DFT results

Calculations on tetragonal As2KMg2Na (space group P4mm, no. 99) (under biaxial strain of +3% in the (100) plane) with DFT (LDA) yield a calculated smallest direct gap of 0.598 eV.
Calculations on orthorhombic O6Sr2TiZr (space group Pmm2, no. 25) with hybrid DFT (HSE06) yield a calculated smallest direct gap of 4.431 eV.
With PBE+D2, we obtain for trigonal Al3AsPSb (space group P3m1, no. 156) a calculated smallest direct gap of 0.559 eV.
Calculations on trigonal CdMg2Se6Zn3 (space group P3m1, no. 156) with DFT-PBEsol yield a calculated smallest direct gap of 1.037 eV.
Calculations on Y2GeSiO7 (space group Pm) with HSE06@PBE yield a calculated smallest direct gap of 5.998 eV.
With HSE06+D3(BJ), we obtain for trigonal Ga3InSe2Te2 (space group P3m1, no. 156) a calculated smallest direct gap of 0.599 eV.
Calculations on orthorhombic AlAsInSb (space group Pmm2, no. 25) ([001] axis strained uniaxially by +3.6%) with PBE+D3(BJ) (remark: doubtful: the gap is so narrow that the bands may be crossed or inverted) yield a calculated smallest direct gap of 0.078 eV.
Calculations on rhombohedral AlGaO6Sc2 (space group R3, no. 146) (pressure: 7.5 GPa) with DFT-PBE yield a calculated smallest direct gap of 4.987 eV.
Calculations on trigonal ordered Sn0.125Si0.875C (space group P3m1, no. 156) (sheared by +1.5% between the [0001] and [1-100] axes) with HSE06@PBE yield a calculated smallest direct gap of 3.479 eV.
With HSE06@PBE, we obtain for monoclinic ordered Sn0.5Ge0.5Te (space group Cm, no. 8) (under biaxial strain of -0.5% in the (100) plane) (remark: doubtful: the step to a band edge, which was taken from another method's bands, may not hold here) a calculated smallest direct gap of 0.435 eV.
Calculations on orthorhombic CdO7Zn6 (space group Imm2, no. 44) (under biaxial strain of +1.6% in the (010) plane) with DFT (LDA) yield a calculated smallest direct gap of 0.264 eV.
When In0.5Ga1.5O3 (alloy, monoclinic beta-Ga2O3 type (dominant), C2/m) is measured, the band gap is 4.55 eV (film). With HSE06@PBE, we obtain for monoclinic ordered In0.5Ga1.5O3 (space group Cm, no. 8) (pressure: 9 GPa) a calculated smallest direct gap of 3.770 eV.
Calculations on Mg2ZnO3 (space group Immm) with GW (G₀W₀@PBEsol) yield a calculated smallest direct gap of 5.173 eV.
With HSE06@PBE, we obtain for orthorhombic AlGeNa3Se (space group Ima2, no. 46) a calculated smallest direct gap of 1.234 eV.
Experiment gives unstrained In6Se7 (P21/m) a smallest direct gap of 0.77 eV (300 K, microthermoreflectance). Calculations on monoclinic In6Se7 (space group P21/m, no. 11) (under biaxial strain of +1.6% in the (001) plane) with DFT (r2SCAN) yield a calculated smallest direct gap of 0.292 eV.
With PBE+D3(BJ), we obtain for triclinic ordered BaSe0.75S1.25 (space group P1, no. 1) a calculated smallest direct gap of 1.237 eV.
Calculations on a nanosheet of ordered GaSe0.5S0.5 with DFT-PBEsol yield a calculated smallest direct gap of 2.359 eV.
With HSE06@PBE, we obtain for tetragonal CaHf2O6Sn (space group P4/mmm, no. 123) a calculated smallest direct gap of 4.050 eV.
With PBE0@PBE, we obtain for tetragonal CaF8Ga2H2Sr (space group I4/mmm, no. 139) (under biaxial strain of +2% in the (100) plane) a calculated smallest direct gap of 6.968 eV.
With WC, we obtain for YScAlN3 (space group Imm2) (-2% biaxial strain in the (010) plane) a calculated smallest direct gap of 1.137 eV.
Calculations on orthorhombic Al3As2GaSb2 (space group Fmm2, no. 42) with GW (G₀W₀@PBEsol) yield a calculated smallest direct gap of 0.998 eV.
Calculations on Sn3S4Se2 (space group C2/m) (C2/m order with 39% unlike pairs) with DFT (LDA) (remark: doubtful: the k-points may have missed a band edge, or a crossing of bands) yield a calculated smallest direct gap of 0.894 eV.
Calculations on tetragonal KLaO6Zr2 (space group I-42m, no. 121) (pressure: 1.5 GPa) with DFT-PBE yield a calculated smallest direct gap of 3.555 eV.
With GW (G₀W₀@PBE), we obtain for 2H-AlCuO2 (biaxially strained by +2.4% in the (0001) plane, cell otherwise fixed) a calculated smallest direct gap of 3.194 eV.